First-principles data

[PBE+D3(BJ)] ordered W0.25Mo0.75S2 in Pmm2, no. 25, -3% (010) biaxial strain: calculated band gap = 0.87 eV
[HSE06@PBE] PbHgSSe in R3m, at 2 GPa: calculated band gap = 0.91 eV
[HSEsol] Zr2BiKO6 in Fm-3m, no. 225: calculated band gap = 1.90 eV
[WC] Al2Ta3Ti3C4 in P-3m1, no. 164, -1.2% (0001) biaxial strain: calculated band gap = 0.00 eV
[hybrid DFT (HSE06)] TiSrO3 in P4mm, no. 99: calculated band gap = 3.36 eV; vs observed: TiSrO3 (perovskite): band gap 3.2 eV (n-type anode, band-gap light photon energy)
[RPBE] corundum-type Ga2O3, -1.6% (0001) biaxial strain: calculated band gap = 3.09 eV; vs observed: unstrained Ga2O3 (α, corundum, R-3c): band gap 5.1 eV
[PBEsol0] wurtzite InAs in P6_3mc, no. 186: calculated band gap = 0.97 eV; vs observed: InAs (wurtzite, P63mc): band gap 0.44 eV (nanostructure, 300 K, polarized photocurrent spectroscopy)
[DFT-PBE] TiSiC2 in P3m1, no. 156, at the lattice parameters of NbSiC2: calculated band gap = 0.96 eV
[PBE0@PBE] Zn2CdMg3Se6 in P3m1, no. 156: calculated band gap = 2.90 eV
[DFT-PBEsol] SnZn2O4 in Pbam, no. 55: calculated band gap = 1.26 eV
[r2SCAN+D3(BJ)] cubic perovskite PbBaO3: calculated band gap = 0.00 eV
[HSEsol] ordered In0.75Ga0.25Te in I422, no. 97, +3% (110) biaxial strain: calculated band gap = 0.50 eV
[DFT-PBE] MnTiPb2O6 in P4/mmm, no. 123, +2% (001) biaxial strain: calculated band gap = 0.00 eV
[HSE06@PBE] ZnCdSSe in R3m, no. 160, -1% (0001) biaxial strain: calculated band gap = 1.49 eV; vs observed: Cd0.5Zn0.5S0.5Se0.5 (wurtzite, P63mc): band gap 2.45 eV (film, 300 K, optical transmission)
[DFT (r2SCAN)] α-Mg, +3% (10-10) biaxial strain: calculated band gap = 0.00 eV; vs observed: unstrained Mg (P63/mmc): band gap 0 eV (a metal, no gap)
[optB88-vdW] CuAu-I Ga0.5Al0.5As: calculated band gap = 0.76 eV